DFT results

| crystal | space group | case | method | computed band gap [eV] | observed |
|---|---|---|---|---|---|
| cubic barium difluoride | Fm-3m | P = 12 GPa | HSE06@PBE | 9.5 | BaF2 (Fm-3m) at ambient pressure: band gap 10.5 eV |
| tetragonal I4K2Mg | I4/mmm | - | HSE06@PBE | 3.4 | - |
| rock-salt strontium monoxide | Fm-3m | (111)-plane biaxial strain: -1% | HSE06@PBE | 5.0 | unstrained SrO (Fm-3m): band gap 5.8 eV |
| cubic AgLa | Pm-3m | - | r²SCAN | 0.0 | band gap 0 eV (a metal, no gap) |
| cubic gallium monophosphide | - | - | HSE06@PBE | 2.2 | band gap 2.3 eV (zinc-blende, indirect) |
| tetragonal ordered Sn0.25Si0.75 | P-4m2 | (001)-plane biaxial strain: -0.75% | r²SCAN | 0.3 | - |
| marshite (copper monoiodide) | - | - | HSE06 | 2.7 | band gap 3.1 eV (zincblende) |
| cubic La3NSc | Pm-3m | - | LDA+SOC | 0.0 | - |
| rhombohedral BrO3Rb | R3m | (0001) biaxial strain, ε∥ = +1%, ε⊥ = 0 | r²SCAN | 4.3 | - |
| rock-salt CaTe | Fm-3m | at 0.5 GPa | GW (G0W0 from PBE) | 2.7 | CaTe (Fm-3m) at ambient pressure: optical gap 4.1 eV |
| rhombohedral C2HfSi | R3m | - | HSE06 | 2.0 | - |
| tetragonal AlBGa2N4 | P-42m | (001)-plane biaxial strain: +1.5% | r2SCANh | 4.1 | - |
| rhombohedral KLaS2 (potassium lanthanum sulfide) | R-3m | (0001) biaxial strain, ε∥ = +4.5%, ε⊥ = 0 | PBEsol+D3(BJ) | 2.7 | KLaS2 (R-3m): optical gap 3.82 eV (at room temperature, from the photoluminescence excitation spectrum, on a lightly Eu-doped single crystal) |
| rock-salt magnesium selenide | - | - | PBEsol | 1.8 | MgSe (zinc blende, F-43m): band gap 4.05 eV (300 K) |
| cubic RuTi | Pm-3m | in the unit cell of ZrRu | PBE | 0.0 | unstrained RuTi (B2, Pm-3m): band gap 0 eV (a metal, no gap) |
| tetragonal ordered Cd0.5Zn0.5S | P-4m2 | (001)-plane biaxial strain: +2.4% | GW (G0W0 from PBE) | 2.4 | - |
| zinc-blende beryllium selenide | F-43m | - | PBE | 2.7 | band gap 4.3 eV (adamantine, 300 K) |
| cubic O4TaTl3 | I-43m | - | PBEsol | 2.4 | - |
| hexagonal BN (boron nitride) | P-6m2 | - | GW (G0W0 from PBE) | 6.0 | optical gap 6.04 eV (deep-UV cryogenic micro-photoluminescence of the exciton) |
| cadmoselite (cadmium(II) selenide) | - | - | HSE06 | 1.3 | band gap 1.74 eV (α, 298 K) |
| tetragonal ordered GaP0.5As0.5 | I-42d | in the unit cell of In2PAs | LDA | 0.0 | unstrained GaP0.5As0.5 (alloy, F-43m): band gap 2.0 eV (300 K) |
| TlO4Cl | F-43m | - | PBEsol | 4.7 | - |
| In2GaP2As | I-4m2 | - | HSE06@PBE | 1.1 | - |
| cubic NaSbF6 (sodium antimony hexafluoride) | Fm-3m | P = 10 GPa | PBEsol | 5.5 | - |
| C15 ZrMo2 | Fd-3m | +2.4% biaxial strain in the (001) plane | PBEsol | 0.0 | unstrained ZrMo2 (Laves, Fd-3m): band gap 0 eV (a metal, no gap) |
| trigonal N2TaTi | P-3m1 | - | r²SCAN | 0.0 | - |
| cubic Be2C (diberyllium carbide) | Fm-3m | (001)-plane biaxial strain: +1.6% | GLLB-SC | 1.7 | - |
| hexagonal ordered Ti0.75Zr0.25N | P-6m2 | - | PBEsol | 0.0 | - |
| K2S | Fm-3m | +1% uniaxial strain along [111] | HSE06@PBE | 3.3 | - |
| tetragonal AlGa2P3 | I-4m2 | - | HSE06 | 2.3 | - |
| MgCN2 | R-3m | +2.4% biaxial strain in the (0001) plane, other dimensions held | PBE | 3.7 | - |
| chalcopyrite AgGaS2 | I-42d | - | HSE06@PBE | 2.2 | band gap 2.55 eV (chalcopyrite) |